Calculated properties

Compound; Space group; Case; lab value; Functional; Remark; Result
Y₄BiPdTe₃; R3m; -; -; r2SCAN+rVV10; -; "bandwidth of hyperbolic dispersion 0.00 eV; chroma C* 7; L* 58; colour coordinate a* -3; CIELAB b* -6; plasma energy (minimum over polarisation directions) 4.17 eV"
Na₂Gd₃VW₄O₂₀; I4̄; -; -; r2SCAN; -; frequency of the lowest-lying optical mode 51 cm⁻¹
Ta₃Os; Pm3̄n; (111)-oriented surface; -; r2SCAN; -; WF 3.96 eV
Mn₂IrO₆; P4₂/mnm; -; -; r2SCAN+U; -; E_f -1.57 eV atom⁻¹
PH2F3; Imm2; -; -; BSE on r2SCAN; -; "linear dichroism in P K-edge XAS 1.45 Mb; BSE depth of the lowest-energy P K-edge XAS peak below the CBM 5.8 eV"
(SF₃)(BF₄); P2₁3; -; -; rev-vdW-DF2; -; "mass density 2.28 g cm⁻³; energy relative to competing phases 14 meV atom⁻¹"
V₂O₅; P2₁/c; -; V2O5 (Pmmn): highest zone-centre phonon = 992 cm⁻¹ (Raman spectroscopy); r2SCAN+U; without LO-TO splitting; maximum zone-center phonon frequency (no LO-TO splitting) 1080 cm⁻¹
ZnSiAs2; R3m; -; ZnSiAs2 (I-42d): formation enthalpy = -92.9 kJ/mol; r2SCAN+rVV10; -; E_f -0.16 eV atom⁻¹
AgCuIn₂S₄; I4̄; -; -; r2SCAN; -; magnetic moment per atom 0.00 μB/atom
Cs3AsTe3; P213; -; -; r2SCAN; -; magnetic moment per atom 0.00 μB/atom
Dy₅S₄F₇; I4/mmm; -; -; r2SCAN+rVV10; -; mass density 7.72 g cm⁻³
HfZrO; P2₁/c; -; -; r2SCAN; -; "mass density 10.16 g cm⁻³; energy relative to competing phases 23 meV atom⁻¹; E_coh 6.90 eV atom⁻¹; electronic density of states at the Fermi level N(EF) 0.28 per eV per atom"
TiO2; Pbcn; gap: HSE06, wavelength: 405, thickness: 500; -; r2SCAN; -; theoretical Kane parameter Ep for the transition across the lowest direct bandgap 0.00 eV
NaSc₂Te₄; P2/m; -; -; PBEsol; -; square-wire resistivity ρ (w = 8 nm, T = 300 K) 58.7 μΩ·cm
Hf₂N₂Te; Immm; -; -; r2SCAN; -; "shear modulus μ 59 GPa; Young's modulus E 152 GPa"
BaCaSn₂Te₂O₁₂; P2₁; -; -; HSE06; -; theoretical lowest direct bandgap 3.47 eV